Calculated properties

According to HSE06 hybrid DFT, IrSF [R3m] has a calculated smallest valence-to-conduction band separation at the same k-point of 3.30 eV, a calculated band gap with SOC of 2.00 eV and a calculated minimum direct band gap with spin-orbit coupling of 2.67 eV. According to HSE06 hybrid DFT, C14H24Cu2O22 [P-1] has a calculated smallest valence-to-conduction band separation at the same k-point of 4.45 eV. At the r2SCAN meta-GGA level, LaBO3 [Pnma] shows a calculated smallest valence-to-conduction band separation at the same k-point of 5.28 eV. At the HSE06 hybrid DFT level, Eu2TbPuO6 [C2/m] (remark: 4f levels left out) shows a calculated smallest valence-to-conduction band separation at the same k-point of 0.16 eV. According to HSE06 hybrid DFT, Ga2CrPuO8 [Cmmm] has a calculated smallest valence-to-conduction band separation at the same k-point of 2.17 eV. At the r2SCAN+rVV10 level, NaHoSe2 [R-3m] (remark: 4f levels left out) shows a calculated smallest valence-to-conduction band separation at the same k-point of 3.18 eV. According to HSE06 hybrid DFT, Cs2GdYS4 [P-3m1] has a calculated smallest valence-to-conduction band separation at the same k-point of 3.11 eV. According to GW (G0W0 from r2SCAN), SrCa4Te5 [I4/mmm] has a calculated smallest valence-to-conduction band separation at the same k-point of 3.21 eV, a quasiparticle weight at the valence band maximum of 0.79, a QP renormalization factor Z_CBM of 0.80, a calculated band gap with SOC of 2.89 eV and a calculated minimum direct band gap with spin-orbit coupling of 2.93 eV. According to HSE06 hybrid DFT, C20H18OS [P21] has a calculated smallest valence-to-conduction band separation at the same k-point of 3.56 eV and a calculated band gap with SOC of 3.51 eV. According to HSE06 hybrid DFT, BaBe2VF8 [R-3] has a calculated smallest valence-to-conduction band separation at the same k-point of 4.71 eV. At the r2SCAN+U level, SrLa3Ni2O8 [Amm2] shows a calculated smallest valence-to-conduction band separation at the same k-point of 0.64 eV. At the HSE06 hybrid DFT level, KCr(CO3)(PO4) [P21] shows a calculated smallest valence-to-conduction band separation at the same k-point of 2.35 eV. At the HSE06 hybrid DFT level, dicesium hexachloroplutonate [P-3m1] shows a calculated smallest valence-to-conduction band separation at the same k-point of 2.71 eV. Experimentally, DyVO4 (I41/amd) has a band gap of 3.65 eV (powder, diffuse reflectance). At the HSE06 hybrid DFT level, DyVO4 [I41/a] (remark: 4f levels left out) shows a calculated smallest valence-to-conduction band separation at the same k-point of 4.36 eV. According to HSE06 hybrid DFT, CoSb3(PO4)6 [P1] has a calculated smallest valence-to-conduction band separation at the same k-point of 3.48 eV and a calculated band gap with SOC of 3.46 eV. At the HSE06 hybrid DFT level, BaCaPb [Pnma] shows a calculated smallest valence-to-conduction band separation at the same k-point of 0.66 eV, a calculated band gap with SOC of 0.37 eV and a calculated minimum direct band gap with spin-orbit coupling of 0.43 eV.